First-principles data

Crystal & Symmetry & System & Theory & Remark & Volume [Å3/atom] & measured \\
\hline
1T-NiLi$_{2}$O$_{2}$ & - & - & PBE0-1/3 & - & 8 & NiLi2O2 (Immm): volume 9.39 Å³/atom (diffraction) \\
AgFr$_{2}$AsCl$_{6}$ & #225 & +1.2% (001) biaxial strain & PET-MAD-S 1.6+D3(BJ) (machine-learned potential) & - & 28 & - \\
ZnHg$_{2}$SeTe$_{2}$ & #44 & -1.2% axial strain in the [100] direction & CAM-B3LYP & - & 31 & - \\
wurtzite zinc sulfide & - & +1.2% axial strain in the [11$\bar{2}$0] direction & MS-PBEl & - & 20 & unstrained ZnS (P63mc): volume 19.81 Å³/atom (diffraction) \\
Ca$_{3}$LaSrBa & #139 & - & optB88-vdW & - & 42 & - \\
10H-silicon carbide & #156 & -1% axial strain in the [0001] direction & r2SCAN & - & 10 & unstrained SiC (P3m1): volume 10.34 Å³/atom (diffraction) \\
Ag$_{4}$CaP$_{2}$ & #65 & at p = 5 GPa & PBEsol & - & 17 & - \\
L12 zirconium trialuminide & - & at p = 3 GPa & EAM (force field) & - & 18 & ZrAl3 (I4/mmm) at ambient pressure: volume 17.28 Å³/atom (diffraction) \\
BiY$_{2}$SbS$_{6}$ & #6 & - & r2SCAN+SOC & - & 24 & - \\
Ti2Pt2S3Se5 & Pm & +1.5% uniaxial strain along [001] & HSE06+D3(BJ) & - & 20 & - \\
InZnRh$_{2}$ & #123 & - & r2SCAN & - & 15 & - \\
ZnAl2SeS3 & Cm & - & r2SCAN & - & 21 & - \\
NiTaTi$_{2}$ & #123 & - & HSE06 & - & 16 & - \\
Si$_{4}$GeSn$_{3}$ & #25 & +1.6% (010) biaxial strain & HSE06 & - & 26 & - \\
SnGe5N8 & Pm & - & PBEsol & - & 13 & - \\
NaAsTe$_{2}$ & #160 & - & PBEsol+D3(BJ) & - & 27 & - \\
In$_{2}$AlMg & #119 & -3% (001) biaxial strain & PBEsol & - & 22 & - \\
Si$_{2}$SnGe & #9 & +2% axial strain in the [001] direction & GFN1-xTB (tight binding) & - & 25 & - \\
In$_{4}$PAsSb$_{2}$ & #25 & - & HSE06 & - & 31 & - \\
Pt$_{9}$NiMn$_{2}$ & #164 & +1.6% (0001) biaxial strain & PBEsol & - & 15 & - \\
MoTa$_{4}$ & #166 & - & OFR2 & - & 17 & - \\
Na$_{2}$Te$_{5}$ & #12 & - & SevenNet-l3i5 (machine-learned potential) & - & 34 & - \\
MAX-phase GaTi$_{2}$N & - & - & r2SCAN+D3(BJ)-ATM & - & 13 & - \\
Co$_{2}$FeIr$_{6}$Zr$_{3}$ & #12 & - & HSE06 & not the ground state; doubtful: the cell isn't fully relaxed & 15 & - \\